| Crystal | Space group | Case | Functional | Remark | Result | experimental value |
|---|---|---|---|---|---|---|
| Ga$_{4}$AuPtRh$_{8}$Fe$_{2}$ | I4/mmm | - | DFT-PBEsol | - | density 12.17 g cm⁻³; average nearest-neighbour interatomic distance 2.593 angstrom; a 5.646 angstrom; c 13.75 angstrom; average distance d$_{avg}$ from Au to the 12 nearest atoms 2.757 angstrom; average distance d$_{avg}$ from Pt to the 12 nearest atoms 2.737 angstrom | - |
| H$_{6}$NC$_{2}$OCl | P2$_{1}$/m | As dopant on a C site ($\mathrm{As_{C}}$) (next to 3 H), 1 of 8 replaced | rVV10 | - | total magnetic moment per cell 1 Bohr magnetons; maximum atom-resolved spin moment 0.195 Bohr magnetons | - |
| ordered AgTe$_{0.5}$S$_{1.5}$(010) | Cc | thickness t = 17.0 Å | SevenNet-0 (machine-learned potential) | - | surface energy per unit area 0.1 J m-2 | - |
| orthorhombic perovskite ZnGeO$_{3}$(100) | - | thickness t = 5.1 Å | MS-B86bl | - | ionization potential (IP) 6.2 eV | - |
| GaInCuAgSe$_{4}$ | I$\bar{4}$ | Tl dopant on an In site ($\mathrm{Tl_{In}}$), 1 of 4 replaced | DFT-PBEsol | - | substitutional energy 0.8 eV | - |
| L12 Ni$_{3}$Ge(111) | - | thickness t = 8.1 Å | DFT-PBEsol | - | surface energy per unit area 1.9 J m-2 | - |
| ordered AgBr$_{0.5}$Cl$_{1.5}$ | Pm | - | DFT (LDA) | - | near-Fermi-level density of states (DOS, window half-width ≈ 0.2 eV) 0.752 states/eV per atom | - |
| Ge$_{2}$Si$_{2}$C | Cm | - | DFT-PBEsol | - | frequency of the lowest Γ-point optical mode (negative values denote imaginary frequencies) 88.60 1/cm | - |
| Ni$_{2}$RhW | P4/mmm | - | mBEEF | - | calculated band gap E$_{g}$ 0.0 eV | - |
| Ru$_{2}$La$_{3}$ | R$\bar{3}$c | - | MS1 | - | near-Fermi-level density of states (DOS, window half-width ≈ 0.4 eV) 0.622 states/eV per atom | - |
| Ga$_{5}$In$_{3}$Se$_{4}$S$_{4}$ | P1 | As dopant on a S site ($\mathrm{As_{S}}$) (site 2 of 4), 1 of 8 replaced | HSE06+D3(BJ) | - | calculated largest eigenvalue gap in the neighborhood of the Fermi level 0.752 eV; calculated E$_{LUMO}$ − E$_{HOMO}$ 0.000 eV | - |
| ZnHg$_{2}$Cd$_{2}$Se$_{5}$ | I$\bar{4}$m2 | S dopant on a Se site ($\mathrm{S_{Se}}$) (next to 2 Cd and 2 Zn), 10% S doping | hybrid DFT (HSE06) | - | calculated largest eigenvalue gap in the neighborhood of the Fermi level 0.755 eV; calculated E$_{LUMO}$ − E$_{HOMO}$ 0.755 eV | - |
| AgNbZr$_{2}$ | P4/mmm | - | HLE17 | - | near-Fermi-level density of states (DOS, window half-width ≈ 0.2 eV) 1.029 states/eV per atom; Fermi velocity averaged over the Fermi surface 2.946 10⁵ m/s | - |
| Ca6SrBaSe8 | Imm2, orthorhombic | - | PET-OMat-S (machine-learned potential) | - | atomic volume 29 Å^3/atom | - |
| NaBGeO4 | I-4 | (100) surface, 12.1 Å film | HSEsol+SOC | - | calculated smallest direct gap 3.933 eV | - |
| ZnAu$_{5}$Pd$_{2}$ | Pbam | - | PET-OMat-S (machine-learned potential) | - | G$_{Hill}$ 28.21 GPa; polycrystalline Young's modulus (Hill) 79.24 GPa; Poisson's ratio (Hill) 0.404 | - |
| Pt$_{2}$RhTi$_{3}$(101) | P4/mmm | thickness t = 10.9 Å | hybrid DFT (HSE06) | - | WF 4.3 eV | - |
| BiLa$_{3}$O | R$\bar{3}$m | F dopant on an O site ($\mathrm{F_{O}}$), 1 of 7 replaced | HSE03 | - | near-Fermi-level density of states (DOS, window half-width ≈ 0.4 eV) 0.939 states/eV per atom | - |
| YScCTe | P63mc | (11-20) surface, 7.3 Å film | DFT (r2SCAN) | - | electron affinity 3.2 eV | - |
| RuTaZr | I4mm | - | MACE-MPA-0 (machine-learned potential) | - | ΔH$_{f}$ -0.3 eV/atom | - |
| Mg2CdTeO6 | R3 | neutral Te vacancy, 40-atom cell | CAM-B3LYP | - | calculated E$_{LUMO}$ − E$_{HOMO}$ 5.411 eV; total magnetic moment per cell 6 Bohr magnetons; maximum atom-resolved spin moment 0.861 Bohr magnetons | - |
| GaScMg | Pnma | - | PET-OMAD-S (machine-learned potential) | without LO-TO splitting | highest-frequency Γ mode without LO–TO splitting 280 1/cm | - |
| Ba$_{4}$As$_{2}$Se | Fd$\bar{3}$m | - | PBEsol+D3(BJ) | - | ΔH$_{f}$ -1.3 eV/atom | - |
| InAg$_{2}$Y | Fm$\bar{3}$m | - | DFT (r2SCAN) | - | a 6.953 angstrom; density 8.290 g cm⁻³; average nearest-neighbour interatomic distance 3.011 angstrom; shortest interatomic contact 3.011 angstrom | a = 6.914 Å (diffraction) |